formula, symmetry, system, experimental value, method, remark, result
Ga2AlSb3, Pmm2, "neutral Sb vacancy (site 1 of 4), 24-atom cell", -, r2SCAN, -, mean outward NN displacement Δr around the defect -0.160 Å; max. displacement of host atoms 0.591 Å
Li2InSbSe4, I-4m2, -, -, LDA, doubtful: it includes the strain energy of another functional's geometry, formation energy from the elements -0.72 eV atom⁻¹
trigonal Ga2ZnAu2(0001), "P-3m1, trigonal", 15.8 Å thick layer, -, PBEsol, "doubtful: the k-mesh, or the interpolation on it, may be too coarse", electron work function 4.53 eV
Rb2Co2NiS4, Fmmm, "(110) surface, 4.9 Å film", -, r²SCAN+rVV10, -, EA 2.31 eV
trigonal AlBaLiF6, "P312, trigonal", -, -, r2SCAN, doubtful, direction-averaged hole mass m_h (harmonic mean) 3.211 mₑ
Cu8In, I4/mmm, "(100) surface, 15.5 Å film", -, HSE03, doubtful: it includes the strain energy of another functional's geometry, specific surface energy 1.39 J/m^2
Ta3Nb4Mn, P4/mmm, "(110) surface, 11.3 Å film", -, HSE06, "doubtful: the cells may be in different spin or electronic states, so their differences needn't come from the stated change", electron work function 4.65 eV
hcp tin, -, -, "Sn (I41/amd): volume 27.06 Å³/atom (298 K, diffraction)", r2SCAN, -, average volume per atom 27.0 Å3/atom
cubic MgTeO4, "F-43m, cubic", -, -, PBEsol, -, average volume per atom 26.6 Å3/atom
hexagonal InZrSc, "P63/mmc, hexagonal", "Sn at the In position (Sn_In), on 1 of 12 sublattice sites", -, HSEsol, "doubtful: the cells may differ in a second way, such as a distortion that only some of them made, so their differences needn't come from the stated change", DOS within ~0.4 eV of E_F 0.777 states/eV per atom
monoclinic IrRb2O2F4, "C2/m, monoclinic", "N at the O position (N_O), on 1 of 8 sublattice sites", -, r2SCAN, -, lattice parameter a 10.21 Å; b lattice parameter 6.049 Å; lattice parameter c 4.792 Å; average distance from the dopant site to its nearest neighbor 1.699 Å; relative change in volume per atom 0.323 %
orthorhombic PdMn2Sc3Ge3, "Amm2, orthorhombic", -, -, PBEsol, not the ground state, lattice parameter a 3.850 Å; b lattice parameter 11.25 Å; lattice parameter c 6.652 Å
In3GaP4, R3m, "Sb substituting for P (site 4 of 8), 1 in 24", -, LDA, -, computed HOMO-LUMO gap 0.034 eV
cubic Rh3Ti, "Pm-3m, cubic", "Cu at the Rh position (Cu_Rh), 8.33% Cu substitution", -, PBEsol, -, DOS within ~0.4 eV of E_F 0.841 states/eV per atom
orthorhombic Al3Ga3PAs5, "Pmm2, orthorhombic", "Hg at the Ga position (Hg_Ga) (next to 3 As and 1 P), on 1 of 6 sublattice sites", -, PET-OMat-S (machine-learned potential), -, substitution energy 1.46 eV
orthorhombic Sn6Al2Zn8SrBa3, "Fmm2, orthorhombic", -, -, PBEsol, doubtful, DOS within ~0.4 eV of E_F 0.262 states/eV per atom
monoclinic BiCu2O3, "P21/c, monoclinic", -, -, PBEsol, -, Debye temperature from elastic constants 235.7 K
Zr3O2, -, "(10-11) slab, ~12 Å thick, outermost Zr replaced by Ti", -, PBEsol, -, total magnetic moment per atom 0.06 μB per atom
LaNiGe3, I4mm, "(100) surface, 6.6 Å film", -, HISS, -, DOS within ~0.2 eV of E_F 0.346 states/eV per atom
tetragonal Nb3Ge2, "P4/mbm, tetragonal", -, -, HISS, -, DOS within ~0.4 eV of E_F 0.404 states/eV per atom
tetragonal Ga2InTe4(101), "I-42m, tetragonal", 10.9 Å thick layer, -, r2SCAN, -, average nearest-neighbor distance 2.663 Å; separation of the film's two opposite outermost atomic planes 9.810 Å; smallest interatomic separation 2.645 Å
Pb2CdSnSe4, R-3m, "neutral Pb vacancy, 32-atom cell, from the pure elements", -, LDA, doubtful: it includes the strain energy of another functional's geometry, E_f 1.68 eV
Zr2Cu2Ga3, P21/m, "neutral Ga vacancy (3-fold site), 28-atom cell, from the pure elements", -, PBEsol, -, E_f 2.15 eV
trigonal Ir2SrO6, "P-31m, trigonal", -, -, TPSS, -, total magnetic moment per atom 0.22 μB per atom
cubic In4Au3, "I-43d, cubic", "Hg at the Au position (Hg_Au), on 1 of 12 sublattice sites", -, r²SCAN+SOC, -, DOS within ~0.4 eV of E_F 0.313 states/eV per atom
CuGePS, R3m, "(11-20) surface, 7.5 Å film", -, r²SCAN+rVV10+SOC, doubtful: it includes the strain energy of another functional's geometry, specific surface energy 0.84 J/m^2
vacancy-ordered double perovskite cesium hafnium bromide(111), "Fm-3m, cubic", 12.4 Å thick layer, -, PBEsol, -, specific surface energy 0.06 J/m^2
monoclinic NiPdGe2(010), "P21/m, monoclinic", 7.0 Å thick layer, -, LDA, -, electron work function 4.78 eV
tetragonal CuRh(101), "I41/amd, tetragonal", 9.9 Å thick layer, -, LDA, -, electron work function 4.94 eV
rhombohedral Al4Cu2Fe(10-11), "R-3m, rhombohedral", 10.5 Å thick layer, -, r2SCAN, -, DOS within ~0.2 eV of E_F 0.389 states/eV per atom
tetragonal Ru3NbGe2(110), "P4/mmm, tetragonal", 10.6 Å thick layer, -, PBEsol, -, specific surface energy 1.83 J/m^2
Au2Cu, Pnma, -, -, MACE-MPA-0 (machine-learned potential), -, average volume per atom 16.2 Å3/atom